compound; symmetry; functional; remark; result; experiment
BaSnN2; I-42d; DFT (r2SCAN); -; direction-averaged hole mass m_h (harmonic mean) 1.353 m_e; -
Ge4SSeTe2; R3m; DFT (r2SCAN); -; direction-averaged hole mass m_h (harmonic mean) 0.355 m_e; -
Mg4AsPN6; Cm; DFT (PBEsol); -; "direction-averaged hole mass m_h (harmonic mean) 1.327 m_e; polycrystalline shear modulus in the Voigt-Reuss-Hill approximation 76.24 GPa; Hill Young's modulus E_H 194.7 GPa; highest zone-center phonon frequency of the computed cell 956.0 cm⁻¹; alloy formation enthalpy from the Cmc21 parent compounds Mg2PN3 and Mg2AsN3 6.664 meV/atom; Poisson's ratio ν_H in the Hill approximation 0.277"; -
nickel orthovanadate (Ni3V2O8); P-1; DFT (r2SCAN); -; "direction-averaged hole mass m_h (harmonic mean) 5.053 m_e; maximum local spin moment 1.647 μ_B"; Ni3V2O8 (Cmce): ordered moment 2.4 μB (single crystal, for Ni, 0.1 K, single-crystal neutron diffraction)
Y2In2SeS5; P1; DFT (PBEsol); doubtful; direction-averaged hole mass m_h (harmonic mean) 0.958 m_e; -
FrK3Br4; Cmmm; DFT (r2SCAN); doubtful; direction-averaged hole mass m_h (harmonic mean) 1.469 m_e; -
B5N4As; I-4; TASK; -; direction-averaged hole mass m_h (harmonic mean) 0.523 m_e; -
Sr2PI; P-3m1; DFT (PBEsol); -; "direction-averaged hole mass m_h (harmonic mean) 1.082 m_e; polycrystalline shear modulus in the Voigt-Reuss-Hill approximation 15.00 GPa; Hill Young's modulus E_H 38.45 GPa; elastic stiffness c11 56.71 GPa; elastic stiffness c12 20.70 GPa"; -